First-principles data

1. Heusler HfCo2Ga: DFT-HSE06 (remark: doubtful) min. optical phonon freq. at Γ (imag. as negative) 165.5 cm-1
2. SrCu2O2 (I41/amd), uniaxially strained by +2% along [001]: B1WC calculated Eg^dir 3.043 eV; vs expt.: unstrained SrCu2O2 (I41/amd): band gap 3.3 eV